Calculated properties

We ran DFT (PBEsol) on Heusler YAu2In and found that its bulk modulus is 106 GPa.
When CsCl-type TaMo (lattice fixed to that of WMo) is calculated with DFT (PBE), the bulk modulus is 284 GPa.
In the lab, ZrH2 (I4/mmm) shows a bulk modulus of 119 GPa (body-centred tetragonal, powder, synchrotron X-ray diffraction in diamond anvil cell). When epsilon-zirconium dihydride is calculated with PET-MAD-S 1.6 (machine-learned potential) (remark: doubtful: it relaxed to a cell whose proportions differ from the given one's by over 8%), the bulk modulus is 95 GPa.
We ran DFT-LDA on WRu2Al in No. 225 and found that its bulk modulus is 293 GPa.
When ScYAlN3 in No. 156 is calculated with DFT (PBEsol), the bulk modulus is 203 GPa.
We ran PET-OMAD-S (machine-learned potential) on CaCu5-type YCu5 in P6/mmm and found that its bulk modulus is 113 GPa.
We ran DFT-LDA on Li2CuPb in F-43m (on the lattice of Li2CuSn) and found that its bulk modulus is 82 GPa.
When CaCuSe2 in P4/mmm is calculated with DFT-LDA, the bulk modulus is 60 GPa.
We ran PET-OMat-S (machine-learned potential) on RhAl3 in Pm-3m and found that its bulk modulus is 139 GPa.
Measurements on CsBr (Pm-3m) at ambient pressure find a bulk modulus of 15.8 GPa (295 K, average of room-temperature measurements in Landolt-Börnstein). When CsCl-type CsBr in Pm-3m (at 8 GPa) is calculated with PET-OMAD-S (machine-learned potential), the bulk modulus is 52 GPa.
When TaWMo2 in No. 35 is calculated with DFT (PBEsol), the bulk modulus is 273 GPa.
Measurements on BaCl2 (Pnma) find a bulk modulus of 47.2 GPa. We ran DFT (PBEsol) on cubic barium chloride and found that its bulk modulus is 34 GPa.